First-principles data

CuGaTe2 (P4/mmm)
functional: HSE
calculated Eg: 0.00 eV
experiment: CuGaTe2 (phase not stated): band gap 1.23 eV (298 K, direct)

Bi2S3 (R-3)
functional: PW91
calculated Eg: 0.96 eV
experiment: Bi2S3 (Pnma): band gap 1.29 eV (powder, diffuse reflectance)

HfPdSi (Pnma)
functional: GGA-PBEsol
calculated Eg: 0.00 eV

ordered Ge₀.₅Si₀.₅O₂ (#65), on the lattice of SnSiO4
functional: GGA-PBEsol
calculated Eg: 1.09 eV

ZrPCl (#156), -2.4% biaxial strain in the (0001) plane
functional: r²SCAN+rVV10
calculated Eg: 2.00 eV

Hf2Zr3N5 (R-3m)
functional: GGA-PBEsol
calculated Eg: 0.00 eV

C15 CaRh₂, at 10 GPa
functional: GGA-PBE
calculated Eg: 0.00 eV
experiment: CaRh2 (Fd-3m) at ambient pressure: band gap 0 eV (a metal, no gap)

CuAlAsCl (#160), -1.2% biaxial strain in the (0001) plane
functional: r²SCAN
calculated Eg: 1.49 eV

In2Se (Pn-3m)
functional: LDA
calculated Eg: 0.00 eV

MgSrO₄ (#97)
functional: GW (G0W0@PBE)
calculated Eg: 4.67 eV

AlV (P-6m2), +1.5% biaxial strain in the (0001) plane
functional: GGA-PBEsol
calculated Eg: 0.00 eV

AlB3As4 (P-43m)
functional: LDA
calculated Eg: 0.90 eV

hexagonal Y₂O₃ (#164), -2% biaxial strain in the (10-10) plane
functional: GGA-PBEsol
calculated Eg: 4.11 eV
experiment: unstrained Y2O3 (Ia-3): band gap 5.6 eV (approximate)

ordered Hf₀.₂₅Zr₀.₂₅Ti₀.₅O₂ (#6), +3% uniaxial strain along [010], other dimensions held
functional: WC
calculated Eg: 2.77 eV

Sb2Te3 (R-3m), -2% biaxial strain in the (0001) plane
functional: HSE
calculated Eg: 0.00 eV
experiment: unstrained Sb2Te3 (tetradymite, R-3m): band gap 0.3 eV (298 K)

RbLaS₂ (#166), +2.4% biaxial strain in the (10-10) plane, other dimensions held
functional: HSE06@PBE
calculated Eg: 3.55 eV
experiment: RbLaS2 (R-3m): band gap 3.84 eV (doped, band edge in photoluminescence excitation)

klockmannite CuSe (#194)
functional: GGA-PBE
calculated Eg: 0.00 eV

Nb₈Ni₂SiSb (#89)
functional: GGA-PBEsol
calculated Eg: 0.00 eV

W₂MoO₉ (#65), at 7.5 GPa
functional: HSE06@PBE
calculated Eg: 1.87 eV

CdCl₂ (#166), -1% uniaxial strain along [11-20]
functional: HSE06@PBE
calculated Eg: 4.74 eV
experiment: unstrained CdCl2 (R-3m): band gap 6.4 eV (single crystal, near-normal-incidence reflectance)

Bi₃Sb (#6), +0.75% uniaxial strain along [001]
functional: GGA-PBEsol
calculated Eg: 0.00 eV

NiAuPd₂In₂ (#156), on the lattice of NiAuCu2In2
functional: GGA-PBEsol
calculated Eg: 0.00 eV

AlNbO₄ (#115)
functional: HSE
calculated Eg: 3.62 eV

KScZr₂O₆ (#123)
functional: GGA-PBE
calculated Eg: 1.65 eV